Calculated properties

With DFT (PBEsol), we obtain for ScGa3O6 (Cm) a CBM effective mass of 0.30 m_e.

Calculations on HfSSe (P3m1) (+4.5% uniaxial strain along [0001]) with optB88-vdW yield a volume per atom of 25 Å3/atom.

With MACE-MPA-0 (machine-learned potential), we obtain for NbPtNi (#44) (remark: without LO-TO splitting) an ω_max(Γ) of 195 cm^-1.

With DFT-LDA, we obtain for WMn (#65) (+2.25% [100]/[001] shear strain) an electronic DOS g(E_F) of 0.909 states/eV per atom, a Fermi-surface average of v_F of 4.406 10⁵ m/s, a spin polarisation near the Fermi level of 38.49 %, a largest single-site spin moment (m_max) of 1.284 Bohr magnetons, an E_strain of 3.042 meV/atom and a shear stress component of 3.245 GPa.

Calculations on LiBiO2 (#99) (+4.5% equibiaxial strain in (100)) with vdW-DF2 yield a volume per atom of 16 Å3/atom. In the lab, unstrained LiBiO2 (Ibam) shows a volume of 14.51 Å³/atom (diffraction).

Calculations on TiSn2S4Se2 (#156) with PBE+D3(BJ) yield a volume per atom of 22 Å3/atom.

Calculations on rutile GeO2 (+3.38% [110]/[001] shear strain) with GW (G₀W₀@PBE) yield a calculated bandgap energy of 3.6 eV. Experiment gives unstrained GeO2 (rutile, P42/mnm) an optical gap of 5.35 eV (direct-allowed transition).

With DFT-LDA, we obtain for In4GaAlAs6 (#156) ((0001) in-plane biaxial strain of +2.4%, no out-of-plane cell relaxation) a calculated bandgap energy of 0.0 eV.

With DFT (PBEsol), we obtain for HfTiB2 (#26) a volume per atom of 12 Å3/atom.

Calculations on Co9Rh (Amm2) with PET-OMat-S (machine-learned potential) yield a volume per atom of 11 Å3/atom.

With r2SCAN0, we obtain for rutile FeF2 (+1% axial strain in the [100] direction) a calculated minimum direct energy gap of 4.867 eV and a largest single-site spin moment (m_max) of 3.760 Bohr magnetons. When unstrained FeF2 (rutile, P42/mnm) is measured, the ordered moment is 4.05 μB (powder, for Fe, neutron diffraction).

With DFT (PBE), we obtain for Ba8Sb2AsP (#38) a volume per atom of 41 Å3/atom.

With PET-OMAD-S (machine-learned potential), we obtain for AuAg2Sn (#25) ((010) in-plane biaxial strain of +1.6%, no out-of-plane cell relaxation) an E_strain of 5.347 meV/atom and an average in-plane stress (σ_xx + σ_yy)/2 (tensile > 0) of 2.690 GPa.

With DFT (PBE), we obtain for NiAs-type MoN (+1% axial strain in the [1-100] direction) (remark: doubtful: the k-mesh, or the interpolation on it, may be too coarse) an average DOS within approximately ±0.2 eV of the Fermi level of 0.478 states/eV per atom and a Fermi-surface average of v_F of 6.787 10⁵ m/s.

With DFT (PBEsol), we obtain for NiCu2Al (#166) a product of resistivity and electron mean free path in the ab plane of 7.166 10⁻¹⁶ Ω m² and an out-of-plane (c-axis) ρλ product of 12.41 10⁻¹⁶ Ω m².

With optB88-vdW, we obtain for GeBi2Te4 (R-3m) a CBM effective mass of 0.13 m_e.